We ran r²SCAN on O3W (P-42_1m) (under uniaxial strain of +1% in the [110] direction) (remark: without LO-TO splitting) and found that its highest optical phonon frequency at Γ is 1053 cm^-1.
When ordered AgTa0.5Nb0.5O3 (C2) is calculated with PBE, the hole conductivity effective mass (directional harmonic mean) is 1.424 m_0.
We ran LDA on Ni9PdPt2 (P4/mmm) and found that its net spin moment is 0.57 μB/atom.
When ordered ZnGa0.5Al1.5O4 (Cm) ((100)-plane biaxial strain: +2.4%, cell clamped out of plane) is calculated with SCAN, the effective mass of electrons is 0.30 m_0.
When Ga2Al2NSb3 (Pm) is calculated with PBE, the formation energy from the elements is -0.06 eV atom⁻¹.
When AlInNSb (P3m1) (under +3% shear between [11-20] and [1-100]) is calculated with PBEsol, the mean NN distance is 2.150 Å, the minimum first-shell coordination distance d_min of N is 1.863 Å and the maximum distance from N to its first-shell neighbors is 1.863 Å.
We ran PET-MAD-S 1.6 (machine-learned potential) on I6Li2PbSn (P4/mmm) and found that its average volume per atom is 48.8 Å^3/atom.
We ran MACE-MPA-0 (machine-learned potential) on ordered MgSe0.25Te0.75 (P-4m2) and found that its incompressibility is 39 GPa.
When MoO6S (P42_12) is calculated with LDA (remark: without LO-TO splitting), the highest optical phonon frequency at Γ is 1287 cm^-1.
We ran EAM (force field) on L10 NiCu (P4/mmm) (+1.5% biaxial strain in the (100) plane) and found that its strain energy per atom is 4.736 meV per atom and its average in-plane stress (tensile positive) is 4.310 GPa.
When InNaS2 (Pna2_1) is calculated with SevenNet-l3i5 (machine-learned potential), the VRH shear modulus G is 10.22 GPa, the E_Hill is 27.63 GPa, the ν (Hill average) is 0.351, the longitudinal sound speed in the polycrystalline material is 3.840 km s⁻¹, the polycrystalline transverse sound velocity is 1.839 km s⁻¹ and the elastic-constant Debye temperature T_D is 203.4 K.
When O4ScTa (P-4m2) (under an applied pressure of 10 GPa) is calculated with LDA (remark: doubtful), the mean NN distance is 1.986 Å, the minimum first-shell coordination distance d_min of Ta is 1.956 Å and the maximum distance from Ta to its first-shell neighbors is 1.956 Å.
We ran LDA on In4AlP2Sb3 (R3m) (remark: doubtful) and found that its density of states N(E) averaged over approximately E_F ± 0.2 eV is 0.051 states/eV per atom.
When ReTe2 (Pa-3) is calculated with HSE06, the largest atomic spin magnetic moment is 0.861 Bohr magnetons.
We ran PBEsol on C2SiZr (P6_3mc) and found that its lattice parameter along the a axis is 3.357 Å, its c is 10.82 Å, its crystallographic density D_x is 4.507 g/cc, its mean NN distance is 1.951 Å, its minimum first-shell coordination distance d_min of Si is 1.856 Å and its maximum distance from Si to its first-shell neighbors is 2.003 Å.
As measured, Nb (Im-3m) has a = 3.301 Å (cubic) and a density of 8.5 g/cm³ (298 K, rounded value). When body-centered cubic Nb is calculated with PBEsol, the lattice parameter along the a axis is 3.274 Å, the crystallographic density D_x is 8.791 g/cc and the mean NN distance is 2.836 Å.
We ran LDA on S3SeTiW (P3m1) (remark: doubtful) and found that its density of states N(E) averaged over approximately E_F ± 0.2 eV is 0.219 states/eV per atom.
When cubic perovskite BiGaO3 is calculated with MACE-MPA-0+D3(BJ) (machine-learned potential), the incompressibility is 192 GPa.
We ran r²SCAN on CoK2NiO3 (C2/c) and found that its net spin moment is 0.00 μB/atom.
We ran r2SCAN+rVV10 on CoNiRuSi6 (P3m1) (biaxial ε_∥ = +0.75%, (0001) plane) and found that its density of states N(E) averaged over approximately E_F ± 0.2 eV is 0.294 states/eV per atom.
When AlCo2O4 (Imma) is calculated with r²SCAN (remark: not the ground state; doubtful: two programs disagree under PBEsol), the largest atomic spin magnetic moment is 2.596 Bohr magnetons.
Experimentally, unstrained O2Ti (P42/mnm) has a volume of 10.39 Å³/atom (300 K, diffraction). We ran Buckingham (force field) on rutile O2Ti (under uniaxial strain of +2.4% in the [001] direction) and found that its average volume per atom is 10.2 Å^3/atom.
When F3Y (Pm-3m) is calculated with PBEsol, the effective mass of electrons is 0.66 m_0.
When As4GeMgSi2 (I-4) is calculated with PET-OMat-S (machine-learned potential), the average volume per atom is 24.2 Å^3/atom.